DFT results

ZrTiN2 in R-3m, neutral Ti vacancy, 32-atom cell
functional: optB88-vdW
density of states within about 0.4 eV of the Fermi level: 0.301 states/eV per atom

monoclinic AsPTe3 in C2/m, 2D slab, 2 ML
functional: r2SCAN+D3(BJ)
mean electron effective mass: 0.09 electron masses

(0 1 0)-oriented monoclinic Al3Cu4AgPt2 surface in Cm, 8.4 Å thick
functional: DFT (PBEsol)
work function: 4.50 eV

SrSi2 in P4132, (001) surface, 6.5 Å film
functional: LAK
calculated band gap: 0.00 eV
lab value: bulk SrSi2 (P4332): band gap 0.04 eV (polycrystal, electrical transport)

(1 1 0)-oriented CaF2-type CoSi2 surface, 11.3 Å thick
functional: PW91
remark: doubtful: it includes the strain energy of another functional's geometry
surface energy: 1.65 J/m²

rhombohedral Ge2Si3C3Sn2 in R3m
functional: r2SCAN meta-GGA
density of states within about 0.4 eV of the Fermi level: 0.075 states/eV per atom

rhombohedral Sn2TiSe6 in R-3, 2D slab, 2 ML
functional: PBE+D3(BJ)
remark: doubtful
density of states within about 0.2 eV of the Fermi level: 0.268 states/eV per atom

monoclinic ordered Mg0.5Zn0.5Cl2 in P2/m, 2D slab, 1-layer
functional: GLLB-SC
remark: doubtful
hole mass (harmonic mean over directions): 1.216 m_e

Al3AsSb2 in P3m1, (11-20) surface, 6.4 Å film
functional: DFT (PBE)
remark: doubtful: the gap is so narrow that the bands may be crossed or inverted
calculated smallest direct gap: 0.139 eV

monoclinic Ta2ScLuO8 in P2, neutral native tantalum interstitial, 24-atom supercell
functional: DFT (PBEsol)
calculated widest gap near the Fermi level: 2.744 eV
calculated gap between filled and empty levels: 0.037 eV

Li3Al2GaO6 in P31m, (10-10) surface, 9.3 Å film
functional: HSE06@PBE
electron affinity: 3.53 eV

(10-10)-oriented rhombohedral ordered Cd0.5Mg0.5O surface in R-3m, 4.5 Å thick
functional: HSE03
ionization potential: 4.79 eV

(0 1 0)-oriented orthorhombic VWO4 surface in Cmmm, 13.7 Å thick
functional: DFT (PBE)
net magnetic moment: 0.37 μB per atom

rhombohedral Sb2Se2Te in R3m, 2D slab, 1-layer
functional: HSE06 hybrid DFT
calculated band gap: 1.10 eV

(0 1 0)-oriented monoclinic V2Mn2O7 surface in C2/m, 8.5 Å thick
functional: DFT-LDA
ionization potential: 4.98 eV
lab value: V2Mn2O7 (phase not stated): ionisation energy 5.5 eV (film, UPS)

tetragonal ordered Zn0.5Cd0.5Se in P-4m2
functional: PBE0
calculated band gap: 2.18 eV
lab value: Zn0.5Cd0.5Se (alloy, F-43m): band gap 2.1 eV (experimental value quoted from Adachi's 2009 compilation)

(1 0 0)-oriented tetragonal PtBaSi3 surface in I4mm, 8.8 Å thick
functional: DFT-LDA
work function: 3.82 eV

GeSb2SeTe3, Br substituting for Se in a sheet, 1 in 4
functional: DFT (PBEsol)
substitution energy: -0.31 eV

monoclinic ordered W0.5Mo0.5Si2 in C2/m
functional: DFT (PBE)
volume: 13.6 Å³ per atom

Ti4Ni4SiGe3 in Pm
functional: DFT (PBE)
formation energy: -0.72 eV per atom

alpha-BeBr2, selenium replacing bromine, 1 out of 20
functional: HSE06 hybrid DFT
calculated widest gap near the Fermi level: 3.878 eV
calculated gap between filled and empty levels: 2.288 eV
net spin moment of the cell: 1 μB
largest spin moment on one atom: 0.528 μB

(1 1 0)-oriented tetragonal Hg2Mg surface in I4/mmm, 8.3 Å thick
functional: DFT (PBEsol)
density of states within about 0.2 eV of the Fermi level: 0.427 states/eV per atom

(0001)-oriented δ-Al3Pd2 surface, 15.7 Å thick
functional: EAM (force field)
surface energy: 0.88 J/m²

trigonal NbTaCN in P3m1, phosphorus replacing carbon, 1 out of 9
functional: DFT (PBEsol)
substitution energy: 2.18 eV

orthorhombic ordered PdGe0.5Si0.5 in Pmc21
functional: DFT (PBEsol)
density of states within about 0.4 eV of the Fermi level: 0.278 states/eV per atom

In2Ga2N3As in Pm, neutral As vacancy, 32-atom cell
functional: DFT (PBE)
mean outward shift of the defect site's first shell of neighbours: -0.135 Å
largest shift of a host atom: 0.435 Å

(10-10)-oriented hexagonal AlSc2 surface in P63/mmc, 4.2 Å thick
functional: DFT-LDA
work function: 3.04 eV

tetragonal Ni3Co2Fe in P4mm
functional: EAM (force field)
elastic constant C44: 112.3 GPa
Poisson's ratio (Hill average): 0.322
longitudinal speed of sound in a polycrystal: 5.419 km/s
transverse speed of sound in a polycrystal: 2.775 km/s
elastic Debye temperature: 414.9 K

rock-salt TiN in Fm-3m, (110) surface, 13.5 Å film
functional: DFT (PBEsol)
remark: doubtful: it includes the strain energy of another functional's geometry
surface energy: 2.95 J/m²

PdTaNbS6 in Cm
functional: r2SCAN+D3(BJ)
lattice constant a: 11.80 Å
lattice constant b: 3.276 Å
lattice constant c: 9.947 Å

Hf2Zr3NbN6 in P2/m
functional: DFT (PBEsol)
density of states within about 0.4 eV of the Fermi level: 0.330 states/eV per atom

(1 1 0)-oriented zinc-blende GaAs surface, 16.1 Å thick
functional: r2SCAN meta-GGA
ionization potential: 5.18 eV
lab value: ionisation energy 5.4 eV (single crystal, (110) face, cleaved surface, photoelectric yield spectra)